Calculated properties

Task: estimate the PET-OMat-S (machine-learned potential) result for Gd₂ThFe₉ [R3m].
Answer: average volume per atom 15.4 Å³ per atom

Q: What does PET-MAD-S 1.6 (machine-learned potential) give for HfTiSi₄ [Amm2]?
A: The average volume per atom is 15.1 Å³ per atom.

Task: estimate the PBE result for Rb₂CO₃ [P6₃/mcm].
Answer: average volume per atom 18.3 Å³ per atom
In experiments on Rb2CO3 (P21/c), the volume is 17.97 Å³/atom (diffraction).

Task: estimate the PBEsol result for NaLi5 [P-3m1].
Answer: average volume per atom 22.8 Å³ per atom

Task: estimate the SevenNet-0 (machine-learned potential) result for LaMn₂Si₂ [I4/mmm].
Answer: average volume per atom 17.1 Å³ per atom
Experiment gives it a volume of 17.96 Å³/atom (diffraction).

Q: What does PBEsol give for Zr₄Sc₂GaTe₂ [Amm2]?
A: The average volume per atom is 21.0 Å³ per atom.

Task: estimate the PBEsol result for BAl2InSb2As2 [Amm2].
Answer: average volume per atom 24.4 Å³ per atom

Q: What does PET-OMat-S (machine-learned potential) give for Sn2Ge2TeSe3 [Cm]?
A: The average volume per atom is 28.0 Å³ per atom.

Task: estimate the PBEsol result for cubic BaSnO₃.
Answer: average volume per atom 14.0 Å³ per atom
When it is measured, the volume is 13.87 Å³/atom (diffraction).

Q: What does PBEsol give for GeSi₅ [P2₁/m]?
A: The average volume per atom is 20.6 Å³ per atom.

Q: What does MACE-MPA-0 (machine-learned potential) give for Li₂MnFeV₂O₈ [C2/m]?
A: The average volume per atom is 11.9 Å³ per atom.

Q: What does r2SCAN give for Ba₂YNbO₆ [Fm-3m]?
A: The average volume per atom is 15.1 Å³ per atom.
Measurements on it find a volume of 14.99 Å³/atom (diffraction).